Computed values

Compound  Symmetry  System  Functional  Remark  Result  experimental value
Sn7Ge3Si4  P1  neutral Ge vacancy (site 1 of 3), 42-atom cell  DFT (PBEsol)  doubtful: a label or description may not fit the structure that was computed  density of states within about 0.4 eV of the Fermi level 0.251 states/eV per atom  -
La9In3N2  P-3m1  -  MS-B86bl  -  density of states within about 0.4 eV of the Fermi level 0.845 states/eV per atom  -
HfZrCS  P-3m1, No. 164  neutral interstitial C (Cᵢ), 32-site supercell  rev-vdW-DF2  -  density of states within about 0.4 eV of the Fermi level 0.253 states/eV per atom  -
Ti₄MnAu₃  P4/mmm, No. 123  neutral Ti on the Au site (Ti_Au) (12-fold site), 32-site supercell  DFT (r2SCAN)  doubtful: the cells may be in different spin or electronic states, so their differences needn't come from the stated change  density of states within about 0.4 eV of the Fermi level 0.741 states/eV per atom; spin polarisation near the Fermi level 9.55 %; net spin moment of the cell 9.862 μB; largest spin moment on one atom 1.409 μB  -
PtNiSb₄  P2/m, No. 10  -  MS-B86bl  -  density of states within about 0.4 eV of the Fermi level 0.354 states/eV per atom  -
Hf10Zn4AlGa  Cmmm  -  DFT-LDA  -  density of states within about 0.4 eV of the Fermi level 0.811 states/eV per atom  -
Nb₂BGe  P6₃/mmc, No. 194  neutral Ge on the B site (Ge_B), 32-site supercell  WC  doubtful  density of states within about 0.4 eV of the Fermi level 0.463 states/eV per atom  -
D019 WCo₃  -  -  DFT (r2SCAN)  -  density of states within about 0.4 eV of the Fermi level 0.599 states/eV per atom; spin polarisation near the Fermi level -1.54 %; largest spin moment on one atom 0.753 μB  -
YMn₂PN  Cmcm, No. 63  -  BEEF-vdW  -  density of states within about 0.4 eV of the Fermi level 0.763 states/eV per atom; spin polarisation near the Fermi level -17.50 %; largest spin moment on one atom 0.663 μB  -
Ba₂Ca₇  P-31m, No. 162  -  WC  -  density of states within about 0.4 eV of the Fermi level 1.239 states/eV per atom  -
Y₂CuAs₂  P6₃/mmc, No. 194  substitutional Lu impurity at the Y site (Lu_Y), 1 out of 12  r²SCAN+SOC  -  density of states within about 0.4 eV of the Fermi level 0.300 states/eV per atom  -
Pt5SSe5Te4  P3m1  O substituting for Se (site 4 of 5), 1 in 15  r²SCAN+D3(BJ)  -  density of states within about 0.4 eV of the Fermi level 0.290 states/eV per atom  -
Hf₂Nb₂TiC₅  R3m, No. 160  -  hybrid DFT (HSE06)  -  density of states within about 0.4 eV of the Fermi level 0.228 states/eV per atom  -
PdAu₇  Fm-3m, No. 225  -  hybrid DFT (HSE06)  -  density of states within about 0.4 eV of the Fermi level 0.216 states/eV per atom  -
CaZn₃Al  I4mm, No. 107  substitutional Ni impurity at the Zn site (Ni_Zn) (4-fold site), 1 out of 15  AM05  -  density of states within about 0.4 eV of the Fermi level 0.443 states/eV per atom  -
La₂Sc₂Ge₂N  I4/mmm, No. 139  neutral La on the Sc site (La_Sc), 35-site supercell  HSEsol  -  density of states within about 0.4 eV of the Fermi level 0.468 states/eV per atom  -
RbEuS2  R-3m  -  DFT (r2SCAN)  -  density of states within about 0.4 eV of the Fermi level 0.552 states/eV per atom; spin polarisation near the Fermi level 93.94 %; largest spin moment on one atom 6.371 μB  -
La₇Bi₃N₂  I4/mmm, No. 139  substitutional P impurity at the Bi site (P_Bi) (9-fold site), 1 out of 6  DFT (PBEsol)  -  density of states within about 0.4 eV of the Fermi level 0.779 states/eV per atom  -
hP12-tungsten diboride  -  substitutional Co impurity at the W site (Co_W), 1 out of 16  SOGGA11  -  density of states within about 0.4 eV of the Fermi level 0.298 states/eV per atom  -
SnSi₅CGe₅  Pmm2, No. 25  neutral Si-site vacancy (V_Si) (site 1 of 5), 48-site supercell  DFT-LDA  -  density of states within about 0.4 eV of the Fermi level 0.216 states/eV per atom  -
Si₄CGe₃  Cm, No. 8  -  hybrid DFT (HSE06)  -  density of states within about 0.4 eV of the Fermi level 0.042 states/eV per atom  -
Ba₂SnPbOs₂O₁₂  C2, No. 5  -  vdW-DF2  -  density of states within about 0.4 eV of the Fermi level 0.455 states/eV per atom; spin polarisation near the Fermi level 36.14 %; largest spin moment on one atom 0.672 μB  -
delta1-molybdenum mononitride  -  substitutional Br impurity at the N site (Br_N), doped with 3.7% bromine  optB88-vdW  -  density of states within about 0.4 eV of the Fermi level 0.601 states/eV per atom  -
CaCu₇O₁₂  Im-3, No. 204  neutral H interstitial (Hᵢ), 40-site supercell  DFT (PBEsol)  -  density of states within about 0.4 eV of the Fermi level 0.493 states/eV per atom  -
Mg₅Pt₂₀Zn₁₃Sn₂  I4, No. 79  near pair  BEEF-vdW  -  density of states within about 0.4 eV of the Fermi level 0.230 states/eV per atom  -
UFe₈Al₄  C2/m, No. 12  -  r²SCAN+SOC  doubtful  density of states within about 0.4 eV of the Fermi level 0.748 states/eV per atom; largest spin moment on one atom 2.443 μB; largest orbital moment on one atom, in size 0.961 μB  -
TiMo₂AlC₂  P6₃/mmc, No. 194  substitutional Pb impurity at the Mo site (Pb_Mo), 1 out of 16  r²SCAN+SOC  -  density of states within about 0.4 eV of the Fermi level 0.447 states/eV per atom  -
Hf₅NiSb₃  P6₃/mcm, No. 193  -  DFT (r2SCAN)  -  density of states within about 0.4 eV of the Fermi level 0.589 states/eV per atom  -
W₂Pt₄Ni₃  C2/m, No. 12  -  rVV10  -  density of states within about 0.4 eV of the Fermi level 0.567 states/eV per atom  -
Ta₃Fe  Pm-3n, No. 223  -  DFT (r2SCAN)  -  density of states within about 0.4 eV of the Fermi level 0.683 states/eV per atom  -
Nb₃Ru₄Al  P4/mmm, No. 123  neutral Al on the Nb site (Al_Nb) (14-fold site), 32-site supercell  vdW-DF3-opt2  -  density of states within about 0.4 eV of the Fermi level 0.753 states/eV per atom  -
Co₂FeSi  Pm-3m, No. 221  -  DFT (PBEsol)  -  density of states within about 0.4 eV of the Fermi level 0.833 states/eV per atom; spin polarisation near the Fermi level -53.67 %; largest spin moment on one atom 2.715 μB  Co2FeSi (L2_1 full Heusler, Fm-3m): ordered moment = 2.6 μB (for Fe, 300 K, XMCD at L2)